Computed values

B3LYP gives SnSSe (space group P2/m) (+1% uniaxial strain along [001]) a calculated VBM–CBM gap of 1.8 eV. Experimentally, SnSSe (alloy, P-3m1) has a band gap of 1.59 eV (nanostructure, diffuse reflectance). PBE+D3(BJ) gives Cs₂SnGeI₆ (space group P4/m) (-3% strain applied along the [100] axis) a calculated lowest direct bandgap of 0.184 eV. As measured, Cs2SnGeI6 (alloy, R3m) has a band gap of 1.5 eV (film, optical absorption). WC gives Zr₂FePt₃ (space group R3̄m) (remark: doubtful) a DOS near E_F (about ±0.2 eV) of 1.294 states/eV per atom. PET-OMAD-S+D3(BJ) (machine-learned potential) gives W3MoS8 (space group Imm2) (+2.25% biaxial strain in the (010) plane, other dimensions held) a total energy per atom referenced to zero strain of 16.16 meV per atom and an average in-plane normal stress (+ tensile, − compressive) of 6.668 GPa. DFT (PBE) predicts that LiTaO3 (space group R-3c) has a calculated lowest direct bandgap of 3.327 eV. As measured, LiTaO3 (R3c) has a smallest direct gap of 4.9 eV (298 K). DFT (PBE) gives zinc telluride (space group P6₂22) a mean atomic volume of 27 A^3/atom. In the lab, ZnTe (F-43m) shows a volume of 28.22 Å³/atom (diffraction). DFT (PBEsol) predicts that HfTiGe2 (space group P21/m) has a mean atomic volume of 17 A^3/atom. PBE0@PBE predicts that Mg₃CdZn₂Se₆ (space group P3m1) has a calculated lowest direct bandgap of 2.899 eV.